DFT results

compound; space group; theory; elastic constant C11 [GPa]; elastic constant C12 [GPa]; elastic constant C13 [GPa]; elastic constant C33 [GPa]; elastic constant C44 [GPa]; observed
hcp Hf; P63/mmc; DFT-r2SCAN; 192; 72.5; 65.5; 204; 61.0; C11 188.1 GPa (hexagonal, single crystal, 298 K), C12 77.2 GPa (single crystal, 300 K), C13 66 GPa (hexagonal, single crystal, 298 K), C33 196.9 GPa (single crystal, 298 K), C44 55.7 GPa (hexagonal, single crystal, 293 K)